DFT results

rhombohedral BiFeO3 in R3c, neutral Fe vacancy, 30-atom cell by DFT-r2SCAN -> theoretical max. energy gap near EF 0.203 eV, theoretical ε(lowest unoccupied) − ε(highest occupied) 0.000 eV
Mg2SiGeO6 in R3, Ga substituting for Si, 1 in 4 by DFT-PBE -> theoretical max. energy gap near EF 4.364 eV, theoretical ε(lowest unoccupied) − ε(highest occupied) 0.000 eV
Na3SbO4 (sodium orthoantimonate) in P2/c, nitrogen substituting for oxygen (NO) (5-fold site), dopant: N, 12.5% by DFT-PBE (remark: doubtful) -> theoretical max. energy gap near EF 0.590 eV
platinum thallium sulfide Pt2TlS3 in P-3m1 by DFT-HSE06 -> theoretical max. energy gap near EF 1.980 eV, theoretical ε(lowest unoccupied) − ε(highest occupied) 1.980 eV
BiSb3Se3Te3 in Pm by rev-vdW-DF2 -> theoretical max. energy gap near EF 0.255 eV, theoretical ε(lowest unoccupied) − ε(highest occupied) 0.255 eV
ordered Mg0.5Zn0.5O in Pmc2_1, neutral vacancy on the oxygen sublattice (VO) (site 2 of 2), simulation box of 32 atoms by HSEsol -> theoretical max. energy gap near EF 3.213 eV, theoretical ε(lowest unoccupied) − ε(highest occupied) 3.213 eV [measured: Mg0.5Zn0.5O (alloy): band gap = 4.5 eV (film, metastable solid solution)]
CdZnSSe in R3m by revPBE -> theoretical max. energy gap near EF 1.518 eV, theoretical ε(lowest unoccupied) − ε(highest occupied) 1.518 eV [measured: Cd0.5Zn0.5S0.5Se0.5 (wurtzite, P63mc): band gap = 2.43 eV (film, 300 K, optical transmission)]
yttrium scandium gallium nitride Y3Sc2GaN6 in P3m1, neutral vacancy on the yttrium sublattice (VY) (site 3 of 3), simulation box of 36 atoms by B3LYP (remark: doubtful: the moment doesn't fit the electron count, so bands are partly filled on this k-mesh) -> theoretical max. energy gap near EF 1.570 eV, theoretical ε(lowest unoccupied) − ε(highest occupied) 0.000 eV, net μ_spin per cell 1.5 μ_B, maximum local spin moment 0.267 μ_B
ordered Ga0.5Al0.5As0.5Sb0.5 in R3m, neutral vacancy on the aluminum sublattice (VAl), simulation box of 28 atoms by DFT (LDA) -> theoretical max. energy gap near EF 0.357 eV, theoretical ε(lowest unoccupied) − ε(highest occupied) 0.000 eV
Ge3Si4 in Cm, phosphorus substituting for silicon (PSi) (site 3 of 8), dopant: P, 12.5% by DFT-PBE -> theoretical max. energy gap near EF 0.290 eV, theoretical ε(lowest unoccupied) − ε(highest occupied) 0.000 eV
LiH (lithium hydride) in I4/mmm, zinc substituting for lithium (ZnLi), (001)-oriented, in-plane biaxial strain of -1%, 1 of 27 sites doped by DFT-PBEsol -> theoretical max. energy gap near EF 2.326 eV, theoretical ε(lowest unoccupied) − ε(highest occupied) 0.000 eV
2H-tin disulfide, -1.6% biaxial strain in the (0001) plane by vdW-DF-C09 -> theoretical max. energy gap near EF 1.236 eV, theoretical ε(lowest unoccupied) − ε(highest occupied) 1.236 eV [measured: unstrained SnS2 (P-3m1): band gap = 2.2 eV (298 K, direct)]
ordered Ga0.75Al0.25N in P3m1, magnesium substituting for aluminum (MgAl), 1/4 substitution by DFT-PBEsol -> theoretical max. energy gap near EF 2.299 eV, theoretical ε(lowest unoccupied) − ε(highest occupied) 0.000 eV [measured: Ga0.75Al0.25N (alloy): optical gap = 4.2 eV (film, nanostructure, 10 K, approximate absorption edge, waveguide layer in GaN quantum dot heterostructure, photoluminescence excitation)]
copper indium aluminum oxide Cu3In2AlO6 in C2/m, neutral vacancy on the oxygen sublattice (VO) (next to 2 Al, 1 Cu and 1 In), simulation box of 36 atoms by DFT-PBE -> theoretical max. energy gap near EF 1.105 eV, theoretical ε(lowest unoccupied) − ε(highest occupied) 1.105 eV
HfCl4 (hafnium tetrachloride) in P-1, neutral vacancy on the chlorine sublattice (VCl) (2-fold site), simulation box of 30 atoms by DFT (LDA) -> theoretical max. energy gap near EF 2.577 eV, theoretical ε(lowest unoccupied) − ε(highest occupied) 0.507 eV
Zr3GeO8 in I-42m, neutral O vacancy (3-fold site), 24-atom cell by PBE0@PBE -> theoretical max. energy gap near EF 3.422 eV, theoretical ε(lowest unoccupied) − ε(highest occupied) 2.302 eV